Formula; Symmetry; Functional; Cell volume per atom [Å³ per atom]; experiment
CuBS2; I-42d; HSE06+D3; 14; -
manganese platinum selenide MnPt2Se6; C2/m, no. 12; r²SCAN+rVV10; 22; -
low-temperature tetragonal La2CoO4; -; r²SCAN; 14; La2CoO4 (Cmce): volume = 13.50 Å³/atom (diffraction)
samarium cobalt germanide Sm3Co2Ge3; Cmcm, no. 63; GGA-PBEsol; 19; -
ordered Mg0.75Zn0.25Te; I-42m, no. 121; r²SCAN+rVV10; 32; -
scandium manganese boride ScMn2B2; I4/mmm, no. 139; r²SCAN; 11; -
Cu2BeGeS4; I-42m; r²SCANh; 17; -
yttrium aluminum nitride YAl7N8; Cm, no. 8; r²SCAN; 11; -